Q: What does PBEsol+D3(BJ) give for cesium lead chloride (#167)?
A: The atomic volume is 33.1 Å3/atom.
As measured, CsPbCl3 (Pm-3m) has a volume of 35.22 Å³/atom (diffraction).

Task: estimate the r2SCAN result for Sc2Se (#194).
Answer: atomic volume 22.9 Å3/atom

Q: What does PBEsol give for Ca3SnF2 (#63)?
A: The atomic volume is 22.3 Å3/atom.

Q: What does HSE06 give for ordered Ba0.5Ca0.5F (#166) ([11-20] axis strained uniaxially by +0.8%)?
A: The atomic volume is 26.7 Å3/atom.